Relaxed structures from a DFT study of interstitial K in GeSe2 (I-42d)

They can include metastable forms and reference structures, such as a clean host or a free molecule. Learned potentials proposed many of the starting structures, and made any amorphous part.

A periodic cell (Ge16KSe32, charge +1), relaxed in r2SCAN+rVV10 with forces of up to 0.12 eV/Å left:
49
Lattice="-11.5864 0 0 0 -11.5864 0 -5.7932 -5.7932 9.6418" pbc="T T T"
Se -4.818 -3.907 0.687
Se -1.093 -7.654 0.85
Se -4.436 -10.082 1.137
Se -7.363 -7.224 1.153
Se -10.042 -4.428 1.206
Se -1.361 -1.549 1.185
Se -7.377 -1.21 1.225
Se -10.026 -10.362 1.257
K -2.906 -5.668 1.915
Ge -5.954 -8.738 2.339
Ge -11.429 -8.863 2.433
Ge -11.432 -2.893 2.393
Ge -5.98 -2.738 2.366
Se -4.275 -13.071 3.453
Se -13.097 -10.172 3.506
Se -9.992 -13.019 3.575
Se -7.383 -10.173 3.562
Se -10.168 -7.288 3.645
Se -7.204 -4.313 3.606
Se -4.636 -7.349 3.736
Se -12.693 -4.282 3.853
Ge -2.971 -8.747 4.724
Ge -2.872 -2.916 4.732
Ge -8.647 -14.481 4.853
Ge -8.691 -8.693 4.861
Se -4.447 -10.219 5.832
Se -13.045 -13.011 5.871
Se -13.111 -7.283 5.891
Se -4.34 -4.378 5.877
Se -7.229 -13.044 6.091
Se -10.114 -10.144 6.086
Se -7.248 -7.263 6.053
Se -10.074 -4.326 6.053
Ge -14.549 -11.605 7.015
Ge -14.511 -5.817 7.135
Ge -8.666 -5.797 7.239
Ge -8.692 -11.606 7.275
Se -13.179 -10.134 8.214
Se -13.058 -15.93 8.282
Se -15.854 -13.082 8.282
Se -15.921 -7.278 8.342
Se -7.204 -15.983 8.439
Se -10.178 -7.207 8.377
Se -10.163 -13.006 8.53
Se -7.229 -10.205 8.546
Ge -11.817 -11.575 9.478
Ge -17.212 -11.647 9.553
Ge -17.337 -5.857 9.608
Ge -11.638 -5.755 9.551

A periodic cell (Ge16KSe32, charge -1), relaxed in r2SCAN+rVV10:
49
Lattice="-11.5864 0 0 0 -11.5864 0 -5.7932 -5.7932 9.6418" pbc="T T T"
Ge -5.994 -11.65 0.113
Ge -5.87 -5.813 0.234
K -2.918 -3.413 0.423
Se -10.141 -4.203 0.95
Se -10.027 -9.985 1.09
Se -7.297 -7.518 1.087
Se -1.355 -7.183 1.143
Se -4.433 -10.213 1.178
Se -1.191 -1.105 1.191
Se -7.321 -1.545 1.312
Se -4.929 -4.703 2.037
Ge -11.495 -2.788 2.305
Ge -5.801 -8.75 2.445
Ge -11.54 -8.685 2.41
Ge -6.095 -2.76 3.15
Se -3.874 -12.749 3.361
Se -13.084 -10.23 3.414
Se -10.071 -7.161 3.537
Se -12.954 -4.218 3.479
Se -7.914 -4.632 3.554
Se -10.173 -13.008 3.657
Se -7.233 -10.132 3.731
Se -4.329 -7.344 3.661
Ge -14.322 -14.237 4.702
Ge -14.37 -8.773 4.741
Ge -8.714 -8.625 4.819
Ge -8.967 -3.088 4.848
Se -7.324 -13.209 5.805
Se -12.943 -7.18 5.793
Se -4.188 -4.221 5.811
Se -10.152 -10.119 5.998
Se -4.137 -10.114 6.105
Se -7.346 -7.215 6.144
Se -12.821 -13.06 6.151
Se -10.369 -4.219 6.373
Ge -14.419 -5.772 7.011
Ge -8.669 -11.666 7.059
Ge -14.29 -11.597 7.263
Ge -8.799 -5.723 7.291
Se -6.9 -10.315 7.921
Se -15.956 -7.181 8.139
Se -7.277 -15.859 8.416
Se -15.745 -13.066 8.433
Se -10.336 -7.171 8.385
Se -13.158 -15.981 8.462
Se -9.972 -12.848 8.628
Se -12.972 -10.133 8.579
Ge -17.181 -17.21 9.428
Ge -17.276 -11.629 9.51

A periodic cell (Ge16KSe32, atomic moments summing to 0.6 μB), relaxed in r2SCAN+rVV10:
49
Lattice="-11.5864 0 0 0 -11.5864 0 -5.7932 -5.7932 9.6418" pbc="T T T"
Ge -5.975 -11.596 0.065
Ge -5.897 -5.879 0.144
K -2.919 -3.33 0.408
Se -10.084 -4.227 1.035
Se -10.026 -9.98 1.079
Se -7.32 -7.523 1.102
Se -1.336 -7.165 1.129
Se -4.425 -10.208 1.196
Se -7.354 -1.511 1.218
Se -1.192 -1.104 1.285
Se -4.906 -4.756 1.928
Ge -11.47 -2.801 2.343
Ge -11.524 -8.657 2.361
Ge -5.817 -8.757 2.455
Ge -6.073 -2.795 2.862
Se -4.034 -12.883 3.386
Se -12.996 -10.146 3.479
Se -12.963 -4.252 3.461
Se -10.109 -7.212 3.6
Se -10.147 -12.982 3.671
Se -7.24 -10.16 3.733
Se -4.347 -7.332 3.653
Se -7.714 -4.497 3.66
Ge -14.367 -14.343 4.707
Ge -14.364 -8.717 4.751
Ge -8.717 -8.672 4.838
Ge -8.925 -2.991 4.911
Se -4.252 -4.252 5.84
Se -12.964 -7.156 5.856
Se -7.327 -13.17 5.957
Se -12.873 -13.041 6.036
Se -4.15 -10.119 6.037
Se -10.141 -10.137 6.062
Se -7.336 -7.224 6.11
Se -10.358 -4.27 6.279
Ge -14.457 -5.767 7.055
Ge -14.324 -11.603 7.211
Ge -8.651 -11.624 7.159
Ge -8.792 -5.739 7.263
Se -6.864 -10.271 7.982
Se -15.965 -7.187 8.209
Se -13.169 -15.942 8.443
Se -7.288 -15.882 8.417
Se -15.745 -13.073 8.412
Se -10.357 -7.158 8.353
Se -12.965 -10.158 8.513
Se -9.982 -12.924 8.62
Ge -17.22 -17.224 9.471
Ge -17.222 -11.608 9.53

A periodic cell (Ge16KSe32, charge -3), relaxed in r2SCAN+rVV10 with forces of up to 0.13 eV/Å left:
49
Lattice="-11.5864 0 0 0 -11.5864 0 -5.7932 -5.7932 9.6418" pbc="T T T"
Ge -6.189 -0.249 0.034
Ge -5.887 -5.769 0.092
K -3.021 -2.848 0.358
Se -9.988 -4.322 0.924
Se -4.536 -10.312 0.978
Se -7.336 -7.453 0.955
Se -0.878 -1.045 1.202
Se -1.273 -7.189 1.314
Se -9.817 -9.988 1.366
Se -7.544 -1.358 1.579
Se -4.908 -4.584 1.821
Ge -5.868 -8.801 2.276
Ge -11.342 -2.864 2.253
Ge -11.423 -8.69 2.575
Ge -6.139 -2.764 3.101
Se -3.907 -12.736 3.283
Se -13.01 -4.2 3.254
Se -13.143 -10.251 3.38
Se -4.366 -7.376 3.427
Se -9.945 -7.074 3.653
Se -7.805 -4.728 3.703
Se -10.125 -13.209 3.807
Se -7.198 -10.032 3.774
Ge -14.312 -14.252 4.58
Ge -2.903 -8.797 4.639
Ge -8.598 -8.49 5.009
Ge -8.931 -3.267 5.069
Se -13.013 -7.183 5.566
Se -4.202 -4.247 5.62
Se -7.336 -13.218 5.907
Se -10.1 -10.137 5.946
Se -12.873 -13.076 6.081
Se -4.233 -10.103 6.077
Se -7.412 -7.227 6.533
Se -10.341 -4.349 6.541
Ge -14.423 -5.765 6.867
Ge -8.673 -11.642 7.11
Ge -14.391 -11.646 7.216
Ge -8.856 -5.723 8.001
Se -6.972 -10.307 8.134
Se -10.964 -7.499 8.222
Se -15.833 -7.122 8.167
Se -6.717 -15.608 8.277
Se -15.919 -13.165 8.265
Se -13.232 -16.016 8.387
Se -12.964 -10.119 8.357
Se -10.021 -12.896 8.575
Ge -16.93 -17.006 9.454
Ge -17.26 -11.716 9.567

A periodic cell (Ge16KSe32, charge -2, atomic moments summing to 0.6 μB), relaxed in r2SCAN+rVV10:
49
Lattice="-11.5864 0 0 0 -11.5864 0 -5.7932 -5.7932 9.6418" pbc="T T T"
Ge -5.882 -5.813 0.13
Ge -6.134 -0.167 0.069
K -2.96 -3.084 0.391
Se -10.038 -4.246 0.945
Se -7.328 -7.488 1.01
Se -4.512 -10.273 1.052
Se -1.005 -1.048 1.222
Se -9.876 -9.975 1.277
Se -1.297 -7.172 1.257
Se -7.496 -1.431 1.468
Se -4.931 -4.633 1.875
Ge -5.841 -8.777 2.341
Ge -11.405 -2.828 2.292
Ge -11.463 -8.68 2.509
Ge -6.13 -2.765 3.1
Se -3.899 -12.744 3.294
Se -13.12 -10.223 3.395
Se -12.991 -4.213 3.357
Se -4.354 -7.351 3.51
Se -9.99 -7.113 3.616
Se -7.216 -10.093 3.738
Se -7.835 -4.7 3.657
Se -10.136 -13.127 3.766
Ge -14.337 -14.25 4.62
Ge -2.861 -8.773 4.677
Ge -8.634 -8.561 4.921
Ge -8.931 -3.202 4.986
Se -12.996 -7.176 5.671
Se -4.227 -4.234 5.689
Se -7.318 -13.223 5.879
Se -10.107 -10.138 5.98
Se -12.863 -13.069 6.093
Se -4.21 -10.107 6.07
Se -7.362 -7.239 6.366
Se -10.346 -4.298 6.476
Ge -14.441 -5.752 6.918
Ge -8.657 -11.663 7.096
Ge -14.361 -11.622 7.201
Ge -8.818 -5.753 7.679
Se -6.929 -10.318 8.051
Se -15.883 -7.136 8.165
Se -10.736 -7.363 8.277
Se -13.211 -15.993 8.407
Se -6.926 -15.707 8.358
Se -15.828 -13.106 8.354
Se -12.979 -10.146 8.443
Se -9.993 -12.899 8.589
Ge -17.015 -17.085 9.474
Ge -17.251 -11.663 9.565

A periodic cell (Ge16KSe32, charge +1), relaxed in r2SCAN+rVV10 with forces of up to 0.13 eV/Å left:
49
Lattice="-11.5864 0 0 0 -11.5864 0 -5.7932 -5.7932 9.6418" pbc="T T T"
Ge -5.758 -5.793 0.026
Ge -0.071 -5.701 0.007
Se -7.116 -7.538 0.938
Se -10.317 -3.964 0.946
Se -10.225 -10.06 1.133
Se -4.335 -10.262 1.209
Se -7.193 -1.472 1.174
Se -1.523 -1.255 1.212
Se -1.486 -7.131 1.279
Se -4.333 -4.389 1.3
Ge -11.788 -8.806 2.369
Ge -5.776 -8.82 2.414
Ge -11.671 -2.695 2.418
Ge -5.629 -2.725 2.402
K -8.718 -5.763 2.717
Se -13.293 -10.22 3.526
Se -10.109 -12.899 3.575
Se -4.154 -12.875 3.561
Se -7.331 -10.212 3.57
Se -4.446 -7.287 3.613
Se -12.998 -4.228 3.622
Se -10.591 -7.581 3.986
Se -6.843 -3.972 3.991
Ge -2.966 -8.694 4.831
Ge -14.442 -14.379 4.857
Ge -8.676 -14.286 4.861
Ge -8.766 -8.842 4.868
Se -7.334 -7.231 5.868
Se -10.123 -4.306 5.854
Se -13.116 -7.205 5.99
Se -4.311 -4.23 6.041
Se -13.025 -12.975 6.133
Se -7.243 -12.92 6.123
Se -10.188 -10.233 6.118
Se -4.361 -10.111 6.12
Ge -8.737 -5.772 7.133
Ge -14.527 -5.759 7.198
Ge -14.488 -11.539 7.312
Ge -8.704 -11.555 7.351
Se -7.292 -15.902 8.309
Se -16.02 -7.18 8.349
Se -10.176 -7.224 8.323
Se -13.065 -15.942 8.4
Se -15.945 -12.959 8.547
Se -10.08 -13.04 8.536
Se -7.313 -10.04 8.496
Se -13.036 -10.115 8.551
Ge -5.849 -17.317 9.549
Ge -11.603 -5.797 9.568

A periodic cell (Ge16KSe32, charge +1), relaxed in r2SCAN+rVV10 with forces of up to 0.11 eV/Å left:
49
Lattice="-11.5864 0 0 0 -11.5864 0 -5.7932 -5.7932 9.6418" pbc="T T T"
Ge -5.884 -5.974 0.002
Ge -11.405 -5.884 0.012
K -2.932 -2.908 0.007
Se -7.288 -1.519 1.135
Se -4.422 -10.205 1.218
Se -10.057 -9.953 1.158
Se -7.32 -7.444 1.172
Se -1.362 -7.186 1.228
Se -10.073 -4.279 1.159
Se -1.192 -1.072 1.49
Se -4.596 -4.75 1.562
Ge -5.897 -2.937 2.433
Ge -11.465 -2.832 2.424
Ge -5.833 -8.756 2.468
Ge -11.554 -8.661 2.461
Se -4.342 -13.058 3.47
Se -13.017 -4.284 3.474
Se -10.046 -12.967 3.619
Se -13.018 -10.112 3.619
Se -7.321 -4.367 3.634
Se -7.252 -10.175 3.728
Se -4.395 -7.307 3.65
Se -10.127 -7.239 3.713
Ge -2.89 -2.881 4.731
Ge -8.705 -14.469 4.819
Ge -14.472 -8.697 4.814
Ge -8.685 -8.695 4.894
Se -13.024 -13.039 5.934
Se -4.341 -4.328 5.911
Se -7.218 -13.125 6.033
Se -4.282 -10.156 6.019
Se -13.066 -7.197 5.971
Se -10.189 -4.266 6.004
Se -10.09 -10.148 6.162
Se -7.287 -7.235 6.151
Ge -8.641 -11.687 7.234
Ge -14.436 -11.616 7.2
Ge -14.516 -5.765 7.162
Ge -8.738 -5.674 7.203
Se -6.853 -10.369 8.123
Se -10.524 -6.985 8.095
Se -12.964 -10.212 8.43
Se -15.981 -7.177 8.39
Se -7.298 -15.863 8.479
Se -13.228 -15.844 8.455
Se -15.742 -13.123 8.475
Se -10.052 -13.096 8.516
Ge -11.764 -17.278 9.634
Ge -17.271 -17.208 9.601

A periodic cell (Ge16KSe32, atomic moments summing to 0.6 μB), relaxed in r2SCAN+rVV10 with forces of up to 0.11 eV/Å left:
49
Lattice="-11.5864 0 0 0 -11.5864 0 -5.7932 -5.7932 9.6418" pbc="T T T"
Ge -0.071 -5.686 0.007
Se -7.176 -7.538 0.875
Se -10.214 -10.075 0.956
Se -10.247 -4.065 1.028
Se -4.337 -10.254 1.19
Se -1.512 -7.17 1.193
Se -1.458 -1.269 1.164
Se -7.206 -1.485 1.279
Se -4.433 -4.457 1.354
Ge -11.776 -8.852 2.23
Ge -5.802 -8.806 2.351
Ge -11.592 -2.678 2.414
Ge -5.681 -2.768 2.533
K -8.433 -5.656 2.877
Se -4.059 -12.905 3.494
Se -13.227 -10.238 3.489
Se -7.357 -10.194 3.49
Se -10.082 -12.9 3.581
Se -4.436 -7.321 3.583
Se -12.97 -4.221 3.563
Se -10.51 -7.544 3.712
Se -6.794 -3.772 4.319
Ge -14.399 -14.407 4.838
Ge -8.808 -8.825 4.785
Ge -2.925 -8.719 4.789
Ge -8.797 -14.203 5.213
Se -10.327 -4.63 5.769
Se -7.37 -7.287 5.863
Se -13.016 -7.233 5.895
Se -4.367 -10.145 6.025
Se -4.236 -4.285 6.044
Se -12.994 -12.996 6.125
Se -7.147 -12.577 6.099
Se -10.238 -10.129 6.109
Ge -8.862 -5.872 7.099
Ge -14.44 -5.843 7.154
Ge -14.496 -11.549 7.252
Ge -8.659 -11.368 7.348
Se -7.352 -15.978 8.207
Se -16.022 -7.251 8.22
Se -10.055 -12.953 8.422
Se -10.152 -7.35 8.448
Se -13.064 -16.052 8.464
Se -15.955 -12.935 8.509
Se -13.055 -10.121 8.498
Se -7.345 -9.922 8.673
Ge -5.837 -5.775 9.42
Ge -11.584 -11.606 9.617
Ge -11.583 -5.89 9.624

A periodic cell (Ge16KSe32, atomic moments summing to 0.6 μB), relaxed in r2SCAN+rVV10 with forces of up to 0.13 eV/Å left:
49
Lattice="-11.5864 0 0 0 -11.5864 0 -5.7932 -5.7932 9.6418" pbc="T T T"
Ge -0.104 -11.64 0.108
Se -1.506 -7.189 1.034
Se -4.325 -4.302 0.986
Se -7.219 -7.188 1.085
Se -7.098 -1.394 1.143
Se -4.309 -10.026 1.155
Se -10.217 -4.395 1.184
Se -10.266 -10.132 1.317
Se -1.47 -1.468 1.386
Ge -5.804 -8.621 2.34
Ge -11.662 -8.508 2.349
Ge -5.714 -2.924 2.333
Ge -11.634 -3.09 2.635
Se -9.406 -13.354 3.016
Se -13.382 -9.786 3.382
Se -7.307 -10.061 3.501
Se -4.304 -13.129 3.634
Se -10.192 -7.11 3.587
Se -4.513 -7.074 3.601
Se -13.373 -4.646 3.563
Se -6.933 -4.442 3.673
K -11.451 -11.769 4.312
Ge -8.639 -8.531 4.711
Ge -8.433 -2.946 4.745
Ge -3.043 -3.148 4.835
Ge -3.092 -8.486 4.856
Se -4.399 -10.18 5.899
Se -7.186 -7.097 5.91
Se -10.034 -4.256 5.912
Se -7.147 -12.973 6.015
Se -9.999 -9.848 6.14
Se -13.152 -7.258 6.148
Se -13.206 -13.36 6.184
Se -4.479 -4.453 6.197
Ge -14.554 -11.621 7.144
Ge -8.617 -11.518 7.16
Ge -8.654 -5.732 7.174
Ge -14.55 -5.795 7.398
Se -10.163 -12.952 8.244
Se -13.074 -10.141 8.253
Se -10.122 -7.172 8.307
Se -15.975 -13.039 8.363
Se -7.2 -10.071 8.356
Se -13.055 -15.925 8.508
Se -7.258 -15.938 8.497
Se -15.936 -7.261 8.637
Ge -11.605 -11.534 9.498
Ge -5.8 -11.549 9.549
Ge -11.478 -17.32 9.591

A periodic cell (Ge16KSe32, charge -1), relaxed in r2SCAN+rVV10:
49
Lattice="-11.5864 0 0 0 -11.5864 0 -5.7932 -5.7932 9.6418" pbc="T T T"
Ge -11.487 -11.469 0.035
Ge -5.877 -0.134 0.05
Se -7.089 -7.291 1.029
Se -10.194 -4.334 0.969
Se -7.114 -1.877 1.038
Se -1.378 -1.407 1.134
Se -4.407 -10.275 1.244
Se -10.246 -9.823 1.152
Se -1.456 -7.15 1.248
Se -4.273 -4.46 1.274
Ge -5.581 -8.517 2.344
Ge -11.723 -3.088 2.256
Ge -5.728 -3.072 2.719
Ge -11.638 -8.55 2.761
K -8.498 -11.556 2.913
Se -9.719 -6.824 3.443
Se -4.077 -12.89 3.475
Se -13.287 -10.347 3.488
Se -4.039 -7.17 3.504
Se -7.605 -4.741 3.472
Se -13.198 -4.441 3.501
Se -10.504 -13.46 3.857
Se -6.727 -9.583 4.105
Ge -14.43 -14.416 4.764
Ge -14.459 -8.813 4.795
Ge -8.808 -3.25 4.824
Ge -8.589 -8.278 4.882
Se -7.321 -13.158 5.71
Se -10.037 -10.047 5.709
Se -12.975 -7.31 5.946
Se -4.299 -4.342 5.925
Se -12.971 -13.138 6.133
Se -4.299 -10.094 6.187
Se -10.222 -4.392 6.312
Se -7.188 -7.134 6.382
Ge -8.674 -11.593 6.971
Ge -14.443 -5.826 7.106
Ge -14.44 -11.655 7.217
Ge -8.679 -5.709 7.49
Se -10.124 -12.978 8.205
Se -7.199 -10.232 8.209
Se -15.935 -13.097 8.355
Se -13.038 -10.191 8.422
Se -15.906 -7.163 8.39
Se -13.059 -16.037 8.459
Se -7.262 -15.811 8.646
Se -10.062 -7.26 8.597
Ge -5.843 -11.693 9.53
Ge -11.455 -11.533 9.562

A periodic cell (Ge16KSe32, charge -1), relaxed in r2SCAN+rVV10 with forces of up to 0.14 eV/Å left:
49
Lattice="-11.5864 0 0 0 -11.5864 0 -5.7932 -5.7932 9.6418" pbc="T T T"
Ge -6.022 -11.637 0.105
K -2.89 -3.501 0.137
Ge -5.857 -5.854 0.196
Se -10.175 -4.219 0.854
Se -10.052 -10.055 1.087
Se -7.296 -7.525 1.099
Se -1.335 -7.238 1.124
Se -1.27 -1.16 1.15
Se -4.447 -10.229 1.184
Se -7.348 -1.555 1.276
Se -4.862 -4.662 1.918
Ge -11.553 -2.851 2.231
Ge -11.54 -8.738 2.405
Ge -5.805 -8.758 2.454
Ge -6.109 -2.808 3.078
Se -3.93 -12.804 3.34
Se -13.096 -10.248 3.417
Se -7.891 -4.753 3.444
Se -13.001 -4.283 3.408
Se -10.084 -7.222 3.541
Se -10.184 -13.1 3.565
Se -7.223 -10.154 3.739
Se -4.332 -7.341 3.651
Ge -14.342 -14.294 4.649
Ge -14.37 -8.77 4.735
Ge -8.953 -3.199 4.712
Ge -8.726 -8.679 4.834
Se -7.295 -13.309 5.619
Se -12.942 -7.201 5.811
Se -4.201 -4.256 5.783
Se -10.139 -10.196 6.008
Se -12.818 -13.093 6.058
Se -4.138 -10.146 6.062
Se -7.37 -7.276 6.184
Se -10.363 -4.255 6.28
Ge -8.654 -11.825 6.973
Ge -14.428 -5.776 7.006
Ge -14.29 -11.65 7.202
Ge -8.819 -5.736 7.269
Se -6.835 -10.506 7.793
Se -15.961 -7.192 8.135
Se -13.16 -15.965 8.433
Se -7.29 -15.87 8.384
Se -15.689 -13.15 8.408
Se -10.377 -7.15 8.364
Se -12.967 -10.192 8.524
Se -9.969 -12.924 8.606
Ge -17.23 -5.666 9.42
Ge -17.246 -11.726 9.464

A periodic cell (Ge16KSe32, charge -2, atomic moments summing to 0.7 μB), relaxed in r2SCAN+rVV10:
49
Lattice="-11.5864 0 0 0 -11.5864 0 -5.7932 -5.7932 9.6418" pbc="T T T"
Ge -11.481 -5.83 0.094
Ge -5.868 -5.697 0.06
Se -1.732 -0.981 0.392
Se -4.386 -10.197 1.077
Se -7.286 -7.243 1.164
Se -10.066 -10.286 1.326
Se -4.474 -4.289 1.337
Se -7.376 -1.349 1.314
Se -1.338 -7.233 1.389
Se -10.05 -4.53 1.395
Ge -11.367 -2.371 1.824
Ge -5.815 -8.738 2.293
Ge -11.498 -8.803 2.442
Ge -5.928 -2.801 2.494
Se -1.78 -3.568 2.776
Se -9.865 -7.473 3.542
Se -4.336 -7.317 3.491
Se -13.003 -10.212 3.628
Se -7.136 -10.174 3.619
Se -10.085 -12.992 3.749
Se -4.612 -12.869 3.761
Se -7.275 -4.23 3.807
K -11.67 -5.285 4.439
Ge -2.872 -14.24 4.619
Ge -2.969 -8.79 4.745
Ge -8.678 -14.316 5.039
Ge -8.46 -8.718 4.99
Se -4.115 -4.412 5.668
Se -13.022 -12.975 6.005
Se -4.372 -10.18 6.044
Se -7.188 -12.741 6.067
Se -10.046 -10.052 6.129
Se -13.065 -7.502 6.06
Se -7.203 -7.14 6.12
Se -9.903 -4.04 6.517
Ge -14.406 -5.79 7.101
Ge -14.489 -11.589 7.3
Ge -8.659 -11.493 7.396
Ge -8.485 -5.746 7.805
Se -6.676 -15.436 7.982
Se -10.534 -7.39 8.225
Se -15.888 -7.094 8.35
Se -13.032 -15.944 8.362
Se -15.99 -13.104 8.368
Se -12.996 -10.072 8.374
Se -10.149 -12.919 8.569
Se -7.186 -10.112 8.654
Ge -5.738 -17.012 9.347
Ge -11.665 -5.915 9.576

A periodic cell (Ge16KSe32, charge -2, atomic moments summing to 0.7 μB), relaxed in r2SCAN+rVV10:
49
Lattice="-11.5864 0 0 0 -11.5864 0 -5.7932 -5.7932 9.6418" pbc="T T T"
Ge -11.573 -0.121 0.025
Se -1.307 -7.651 0.921
Se -4.534 -4.112 0.897
Se -4.391 -10.072 0.952
Se -7.308 -7.19 1.058
Se -10.064 -10.312 1.216
Se -1.459 -1.465 1.317
Se -7.172 -1.216 1.266
Se -10.503 -4.606 1.698
Ge -5.972 -8.755 2.14
Ge -11.48 -8.839 2.41
Ge -5.695 -2.751 2.378
K -2.412 -5.406 2.667
Ge -11.614 -2.712 2.731
Se -9.841 -12.924 3.503
Se -13.078 -10.204 3.526
Se -7.272 -10.207 3.522
Se -4.557 -7.413 3.496
Se -7.161 -4.258 3.507
Se -4.293 -12.988 3.699
Se -10.128 -7.379 3.679
Se -12.72 -3.567 4.585
Ge -2.99 -8.757 4.683
Ge -8.543 -14.44 4.803
Ge -8.596 -8.778 4.873
Ge -14.754 -14.089 5.63
Se -4.53 -4.688 5.777
Se -4.404 -10.15 5.917
Se -13.157 -7.281 5.858
Se -7.115 -7.218 5.907
Se -7.107 -12.974 5.973
Se -9.971 -4.321 6.008
Se -10.06 -10.2 6.093
Se -12.593 -12.271 6.6
Ge -14.657 -5.9 7.125
Ge -8.584 -5.855 7.144
Ge -8.593 -11.665 7.295
Ge -14.432 -11.133 7.417
Se -13.111 -16.021 8.224
Se -15.843 -12.912 8.239
Se -10.157 -7.277 8.225
Se -7.25 -16.066 8.502
Se -7.163 -10.154 8.491
Se -15.928 -7.382 8.515
Se -9.757 -13.094 8.671
Se -13.612 -9.721 9.044
Ge -11.795 -11.51 9.142
Ge -11.578 -5.804 9.439
Ge -17.339 -11.672 9.63

A periodic cell (Ge16KSe32, charge +1), relaxed in r2SCAN+rVV10 with forces of up to 0.13 eV/Å left:
49
Lattice="-11.5864 0 0 0 -11.5864 0 -5.7932 -5.7932 9.6418" pbc="T T T"
Ge -11.575 -11.498 0.009
Ge -5.725 -11.514 0.085
Ge -5.799 -5.779 0.065
Se -1.543 -7.285 1.147
Se -10.218 -4.334 1.092
Se -1.453 -1.431 1.093
Se -10.157 -10.042 1.185
Se -4.358 -4.323 1.238
Se -4.312 -10.091 1.345
Se -7.207 -7.213 1.323
Se -7.157 -1.368 1.276
Ge -11.623 -2.879 2.345
Ge -11.643 -8.643 2.352
Ge -5.772 -2.876 2.445
Ge -5.778 -8.655 2.527
Se -10.17 -12.996 3.499
Se -10.257 -7.162 3.53
Se -12.951 -10.136 3.595
Se -13.036 -4.342 3.553
Se -7.291 -4.285 3.574
Se -4.318 -13.065 3.659
Se -7.254 -10.06 3.765
Se -4.33 -7.251 3.804
Ge -8.734 -14.41 4.75
Ge -14.352 -8.712 4.833
Ge -8.868 -8.615 4.751
Ge -14.446 -2.928 4.827
Se -7.615 -6.786 5.633
Se -4.052 -10.517 5.736
Se -7.325 -12.945 5.978
Se -12.942 -13.21 6.11
Se -10.227 -10.056 6.056
Se -12.964 -7.294 6.129
Se -4.262 -4.395 6.066
Se -10.245 -4.084 6.072
K -5.782 -8.559 7.018
Ge -8.858 -11.636 7.197
Ge -8.839 -5.578 7.243
Ge -14.368 -11.742 7.3
Ge -14.316 -5.702 7.288
Se -7.177 -15.87 8.354
Se -12.855 -15.832 8.446
Se -16.003 -13.068 8.404
Se -10.296 -13.069 8.412
Se -13.083 -10.172 8.498
Se -10.086 -7.145 8.473
Se -7.568 -10.286 8.652
Se -15.568 -7.04 8.795
Ge -5.868 -11.643 9.629

A periodic cell (Ge16KSe32, charge +1), relaxed in r2SCAN+rVV10:
49
Lattice="-11.5864 0 0 0 -11.5864 0 -5.7932 -5.7932 9.6418" pbc="T T T"
Ge -11.538 -5.753 0.045
Ge -5.728 -5.813 0.14
Ge -5.805 -0.094 0.077
Se -10.183 -10.194 1.078
Se -1.414 -7.284 1.123
Se -4.364 -10.218 1.244
Se -10.072 -4.312 1.194
Se -1.476 -1.566 1.175
Se -7.183 -7.252 1.316
Se -7.224 -1.514 1.337
Se -4.289 -4.394 1.379
Ge -11.593 -8.757 2.353
Ge -11.535 -2.891 2.364
Ge -5.793 -8.784 2.453
Ge -5.758 -2.937 2.53
Se -13.017 -10.233 3.535
Se -10.149 -7.305 3.533
Se -10.17 -13.001 3.577
Se -7.295 -10.184 3.612
Se -4.315 -7.389 3.644
Se -12.881 -4.366 3.583
Se -4.312 -13.112 3.8
Se -7.222 -4.321 3.801
Ge -8.819 -14.472 4.823
Ge -14.424 -8.821 4.817
Ge -8.726 -8.72 4.794
Ge -14.307 -2.968 4.819
Se -3.974 -4.843 5.623
Se -7.522 -12.712 5.769
Se -7.308 -7.246 6.006
Se -4.243 -10.268 6.072
Se -10.231 -10.017 6.087
Se -12.904 -7.534 6.1
Se -10.227 -4.344 6.074
Se -12.927 -13.161 6.155
K -5.671 -14.564 7.079
Ge -14.337 -6.047 7.247
Ge -8.849 -5.921 7.208
Ge -14.287 -11.563 7.294
Ge -8.81 -11.462 7.296
Se -7.167 -10.14 8.4
Se -10.282 -7.362 8.421
Se -16 -7.337 8.362
Se -13.058 -16.078 8.471
Se -10.077 -13.014 8.531
Se -12.832 -10.126 8.479
Se -7.59 -16.163 8.696
Se -15.546 -12.877 8.811
Ge -5.843 -5.917 9.625

A periodic cell (Ge16KSe32, atomic moments summing to 0.6 μB), relaxed in r2SCAN+rVV10 with forces of up to 0.12 eV/Å left:
49
Lattice="-11.5864 0 0 0 -11.5864 0 -5.7932 -5.7932 9.6418" pbc="T T T"
Ge -5.812 -5.922 0.005
Ge -5.791 -0.051 0.009
Ge -0.051 -11.497 0.069
Se -7.175 -1.782 0.901
Se -10.222 -4.314 0.992
Se -10.231 -9.866 1.09
Se -1.462 -7.088 1.204
Se -4.353 -4.499 1.212
Se -7.232 -7.308 1.299
Se -1.495 -1.389 1.258
Se -4.445 -10.275 1.39
Ge -11.774 -3.093 2.28
Ge -5.814 -3.058 2.383
Ge -11.594 -8.482 2.466
Ge -5.702 -8.584 2.554
K -8.439 -11.523 2.934
Se -4.089 -7.135 3.528
Se -13.253 -4.475 3.513
Se -7.356 -4.453 3.533
Se -4.452 -13.153 3.609
Se -12.979 -10.034 3.597
Se -10.096 -7.108 3.635
Se -10.523 -13.393 3.795
Se -6.832 -9.59 4.323
Ge -8.798 -3.084 4.837
Ge -2.937 -2.954 4.822
Ge -14.423 -8.643 4.864
Ge -8.804 -8.431 5.247
Se -10.331 -10.449 5.809
Se -7.376 -13.114 5.909
Se -13.035 -13.047 5.923
Se -4.264 -10.103 6.065
Se -4.373 -4.378 6.072
Se -13.019 -7.235 6.156
Se -7.126 -6.834 6.159
Se -10.214 -4.391 6.169
Ge -8.873 -11.698 7.139
Ge -14.467 -11.66 7.175
Ge -14.498 -5.779 7.297
Ge -8.638 -5.627 7.409
Se -7.365 -10.21 8.242
Se -16.034 -13.071 8.256
Se -13.045 -15.937 8.529
Se -10.167 -13.177 8.482
Se -13.079 -10.287 8.481
Se -10.044 -7.205 8.486
Se -15.949 -7.165 8.563
Se -7.335 -15.753 8.724
Ge -5.849 -11.594 9.453
